Computed values

Experiment gives HfSi2 (Cmcm) a plasma energy of 1.5 eV (Drude parameters from optical data collated by Nava et al.). According to r²SCAN, from the Fermi surface, C49 HfSi2 has a mean plasma frequency of 3.92 eV.
According to r²SCAN, from the Fermi surface, the hafnium zirconium oxide HfZr3O (P-1) has a mean plasma frequency of 2.27 eV.
According to r²SCAN, from the Fermi surface, intermetallic Ti3Sn (Cmcm) has a mean plasma frequency of 1.58 eV.
According to r²SCAN, from the Fermi surface, the scandium indium nitride Sc2InN (P63/mmc) has a mean plasma frequency of 4.23 eV.
According to r²SCAN, from the Fermi surface, intermetallic NaCaPt4 (F-43m) has a mean plasma frequency of 4.41 eV.
At the r²SCAN+rVV10, from the Fermi surface level, intermetallic NbAu3 (I4/mmm) shows a mean plasma frequency of 4.14 eV.
At the r²SCAN, from the Fermi surface level, Sc2SiSe (Cmcm) shows a mean plasma frequency of 2.99 eV.
At the r²SCAN+rVV10, from the Fermi surface level, intermetallic HfBeBi (P4/nmm) shows a mean plasma frequency of 4.53 eV.